Computed values

Task: estimate the r2SCAN+SOC result for ZrTiCo2 (Fm-3m, #225).
Answer: density of states within about 0.2 eV of the Fermi energy 0.590 states/eV per atom, maximum site-projected spin moment 1.443 μ_B and maximum absolute site-resolved orbital moment m_orb 0.046 μ_B

Task: estimate the DFT (LDA) result for C16H4F6P2S2 (P-1, #2).
Answer: hole eff. mass (directional harmonic avg.) 2.924 m_0

Task: estimate the DFT-r2SCAN result for Ti2Mo2C3 (R-3m).
Answer: density of states within about 0.2 eV of the Fermi energy 0.524 states/eV per atom

Task: estimate the rVV10 result for Ru2CoPt4Cu (P4/mmm, #123).
Answer: incompressibility 217 GPa

Q: What does PBEsol+DMFT give for MnFe3Te4 (P-42m, #111)?
A: The long-time d-shell moment in the paramagnet (maximum over sites) is 3.050 μ_B and the max. d-shell μ_inst is 3.351 μ_B.

Q: What does PET-OMAD-S (machine-learned potential) give for BeHgGe2P4 (I-4, #82)?
A: The ΔEf is -0.1 eV atom⁻¹.

Q: What does DFT-PBEsol give for FeIr4Al3 (P4/mmm, #123)?
A: The density of states within about 0.2 eV of the Fermi energy is 0.653 states/eV per atom, the spin polarization near EF is -73.05 %, the GH is 116.5 GPa, the Hill-averaged Young's modulus is 302.6 GPa, the elastic constant C11 is 419.0 GPa and the elastic constant C12 is 135.1 GPa.

In experiments on unstrained BaSiO3 (P212121), the refractive index is 1.67.
Q: What does HSE06+BSE give for orthorhombic BaSiO3 (-1.2% (100) biaxial strain)?
A: The n at 589 nm including e–h interaction is 1.786.

Task: estimate the DFT (LDA) result for AgLuS2 (R-3m, #166) (remark: doubtful).
Answer: effective mass of electrons 0.89 m_0

Q: What does DFT-r2SCAN give for Na2AgBiS4 (I-4, #82)?
A: The computed band-gap energy is 0.7 eV.

Q: What does GLLB-SC give for CdClI (P21/m, #11)?
A: The computed band-gap energy is 4.0 eV.

Task: estimate the DFT-r2SCAN result for Ru3Co3Ni (I4mm, #107) (-1.5% (001) biaxial strain) (remark: doubtful).
Answer: average volume per atom 12 Å³ per atom

In the lab, SrBi2O4 (C2/m) shows a = 19.301, b = 4.356, c = 6.105 Å (X-ray powder diffraction, on the paper's own axes). In the lab, SrBi2O4 (C2/m) at ambient pressure shows a density of 7.392 g/cm³ (from XRD lattice parameters).
Task: estimate the r2SCAN+D3(BJ) result for SrBi2O4 (C2/m, #12) (at a pressure of 3 GPa).
Answer: unit-cell edge length a 18.73 Å, cell length b 4.299 Å, unit-cell parameter c 5.765 Å, ρ 8.158 g cm⁻³, mean nearest-neighbor separation 2.130 Å and minimum first-shell distance around O 2.011 Å

Q: What does OFR2 give for AgSn2Bi (P21/m, #11) (remark: doubtful: it includes the strain energy of another functional's geometry)?
A: The ΔEf is 0.1 eV atom⁻¹.

Task: estimate the DFT-r2SCAN result for Na4LiI5 (R-3m, #166).
Answer: average volume per atom 32 Å³ per atom

Q: What does DFT-HSE06 give for Hf4InGaC2 (R-3m)?
A: The average volume per atom is 17 Å³ per atom.